First-principles data

Calculations on C16H15 (P-1) (under 0.5 GPa pressure) with SevenNet-l3i5+D3(BJ) (machine-learned potential) yield a volume of 8.2 A^3/atom.
Calculations on CoCu3 (Cmcm) (ferromagnetic alignment) with r2SCAN (remark: doubtful) yield a volume of 11.3 A^3/atom.
With HSE06, we obtain for Co15AgSn4 (P4/mmm) (remark: doubtful) a volume of 14.2 A^3/atom.
With SCAN, we obtain for HgZn7S6Se2 (P3m1) a volume of 20.9 A^3/atom.
Calculations on C22H12N2O2S (P-1) with SevenNet-l3i5+D3(BJ) (machine-learned potential) (remark: doubtful: it relaxed to a cell whose proportions differ from the given one's by over 8%) yield a volume of 9.2 A^3/atom. Experimentally, it has a volume of 10.21 Å³/atom (173 K, diffraction).
Calculations on Sc8Te3Se9 (C2) (+1.5% biaxial strain in the (010) plane) with r2SCAN yield a volume of 26.3 A^3/atom.
With r2SCAN, we obtain for MgHfRh4Zn2 (P4/mmm) (67% unlike-species pairs, P4/mmm ordering) a volume of 14.5 A^3/atom.
Calculations on TaAl2O4 (Imma) with r2SCAN yield a volume of 10.2 A^3/atom.
Calculations on dicobalt boride (P6_3/mmc) with r2SCAN yield a volume of 9.0 A^3/atom. Experiment gives Co2B (I4/mcm) a volume of 8.85 Å³/atom (diffraction).
With PBEsol, we obtain for Pb2ZnTe3 (Immm) a volume of 29.7 A^3/atom.
With r2SCAN, we obtain for Ca4BiTe2Br (I4/mmm) a volume of 32.4 A^3/atom.
Calculations on cubic perovskite KYbF3 (Pm-3m) with PBEsol yield a volume of 16.1 A^3/atom.
Calculations on IrPtNi2Al4 (R-3m) with MS-PBEl yield a volume of 13.0 A^3/atom.
With PBEsol, we obtain for TiAu4 (C2/m) a volume of 16.7 A^3/atom.
Calculations on Mg2Cu3Ge (P63/mmc) with OFR2 yield a volume of 14.3 A^3/atom.
Calculations on AlGa4NP4 (P1) (-1.6% isotropic strain within the (001) plane) with GFN1-xTB (tight binding) yield a volume of 19.7 A^3/atom.